Calculated properties

ScMnAsO (P4/nmm), spins up-down-up-down
functional: SCAN+rVV10
largest single-site spin moment (m_max): 3.497 Bohr magnetons

Nb2Co (P-3m1)
functional: PET-OMat-S (machine-learned potential)
mean atomic volume: 15.8 Å³/atom

Ba₂AuCuAs₂ (P-6m2)
functional: DFT (LDA)
theoretical band gap E_g: 0.00 eV

Pb₅HgS₃Te₃ (P3m1)
functional: r2SCAN+rVV10
formation energy from the elements: -0.49 eV/atom

CrNi₂S₄ (P-1), at the lattice parameters of CrV₂S₄
functional: hybrid DFT (HSE06)
average DOS within approximately ±0.4 eV of the Fermi level: 0.201 states/eV per atom
spin polarization near E_F: 95.61 %
largest single-site spin moment (m_max): 2.917 Bohr magnetons

BaAl₂Sn₂O₈ (P-3)
functional: LDA+U
electron effective mass m*: 0.45 m_e

Sr₂SnO₄ (P4₂/ncm), -0.5% axial strain in the [001] direction
functional: rigid-ion Morse (force field)
mean atomic volume: 15.0 Å³/atom

ilmenite-type MgGeO3 (R-3), -1% uniaxial strain along [1-100]
functional: hybrid DFT (HSE06)
theoretical E_g^dir: 6.196 eV
total energy per atom referenced to zero strain: 1.030 meV per atom
uniaxial stress (+ tensile, − compressive): -3.186 GPa
observed: unstrained MgGeO3 (Pbca): optical gap 5.68 eV (polycrystal, 295 K, diffuse reflectance)

YBO₂Se (Cmc2₁), -1.2% axial strain in the [010] direction
functional: AM05
electron effective mass m*: 1.22 m_e

MoNi3 (Pmmn)
functional: hybrid DFT (HSE06)
average DOS within approximately ±0.2 eV of the Fermi level: 0.456 states/eV per atom

Sc3Ga (Pm-3m)
functional: SevenNet-0 (machine-learned potential)
bulk elastic modulus: 70 GPa

LaAuAg (I4mm), at the lattice parameters of HfAuAg
functional: DFT (r2SCAN)
theoretical band gap E_g: 0.00 eV

CaLaAlSn (Amm2)
functional: PET-MAD-S 1.6 (machine-learned potential)
modulus of rigidity (Hill average): 27.22 GPa
Young's modulus (Voigt–Reuss–Hill average): 68.81 GPa
polycrystalline Poisson's ratio ν (Hill average): 0.264
polycrystalline longitudinal sound velocity: 4.340 km s⁻¹
v_t (polycrystal): 2.457 km s⁻¹
Θ_D (elastic): 262.1 K

Ag₃AuO₆ (P1)
functional: DFT-PBEsol
electron effective mass m*: 0.90 m_e

MgPt₂ (Pnma)
functional: DFT-PBEsol
Θ_D (elastic): 305.3 K

SmCo₃B (Pm-3m), at the lattice parameters of SmRh₃B
functional: WC
remark: doubtful
average DOS within approximately ±0.2 eV of the Fermi level: 2.349 states/eV per atom
spin polarization near E_F: 88.78 %
largest single-site spin moment (m_max): 5.436 Bohr magnetons

CaGa₂S₄ (I4/m)
functional: TASK
electron effective mass m*: 0.63 m_e

AuCuZn2 (Pmmn), -0.8% biaxial strain in the (001) plane
functional: PET-OMat-S (machine-learned potential)
mean atomic volume: 14.5 Å³/atom
observed: unstrained AuCuZn2 (Fm-3m): volume 14.26 Å³/atom (diffraction)

Cs2PoI6 (Fm-3m), +4.5% biaxial strain in the (110) plane, other dimensions held
functional: HSE12
theoretical band gap E_g: 2.69 eV

MnNi₃Se₂S₂ (Cmm2)
functional: hybrid DFT (HSE06)
theoretical band gap E_g: 0.00 eV

C₁₈H₁₀Cl₂O₂Se₂ (P-1), P = 2 GPa
functional: r2SCAN+D3(BJ)
remark: doubtful
electron effective mass m*: 5.62 m_e

RbPrTe₂ (R-3m)
functional: DFT (r2SCAN)
average DOS within approximately ±0.2 eV of the Fermi level: 1.061 states/eV per atom
average v_F: 0.787 10⁵ m/s
spin polarization near E_F: 99.84 %
largest single-site spin moment (m_max): 1.996 Bohr magnetons

VSCl (C2/m), -1.6% uniaxial strain along [010]
functional: rev-vdW-DF2
mean atomic volume: 18.0 Å³/atom

CS₁₄ (R-3m)
functional: rev-vdW-DF2
harmonic mean of the directional hole effective masses: 2.804 m_e

LiCd₂GaTe₄ (I-4)
functional: hybrid DFT (HSE06)
electron effective mass m*: 0.15 m_e

Cs3Rb3Bi2 (P3m1), +0.8% biaxial strain in the (0001) plane
functional: hybrid DFT (HSE06)
mean atomic volume: 56.4 Å³/atom

FeNi₃B₄ (Pmm2)
functional: DFT-PBEsol
lattice parameter a: 2.870 Å
unit-cell edge length b: 2.978 Å
cell length c: 7.307 Å
density ρ: 7.318 g/cm³
average nearest-neighbor distance ⟨d_NN⟩: 1.944 Å

HfW₂CrN₂ (P4mm), at the lattice parameters of TiW₂CrN₂
functional: PBEsol+DMFT
long-time d-shell moment in the paramagnet (maximum over sites): 0.000 Bohr magnetons
largest unscreened (instantaneous) d-shell local moment: 1.784 Bohr magnetons
mass enhancement factor: 1.034

Cr₄Mo₃ (C2/m), at the lattice parameters of Ti₄Mo₃
functional: DFT (LDA)
average DOS within approximately ±0.2 eV of the Fermi level: 0.955 states/eV per atom

Bi6O8S (R-3), at 2.5 GPa
functional: DFT (r2SCAN)
theoretical E_g^dir: 2.384 eV

VTe (Cmcm), -1.2% uniaxial strain along [100]
functional: SevenNet-0 (machine-learned potential)
remark: doubtful: it relaxed to a cell whose proportions differ from the given one's by over 8%
mean atomic volume: 22.0 Å³/atom
observed: unstrained VTe (P63/mmc): volume 20.61 Å³/atom (diffraction)

Mn₇LiCu₄ (Pmm2)
functional: SevenNet-0 (machine-learned potential)
modulus of rigidity (Hill average): 53.05 GPa
Young's modulus (Voigt–Reuss–Hill average): 140.9 GPa
polycrystalline Poisson's ratio ν (Hill average): 0.328
polycrystalline longitudinal sound velocity: 5.138 km s⁻¹
v_t (polycrystal): 2.601 km s⁻¹
Θ_D (elastic): 385.7 K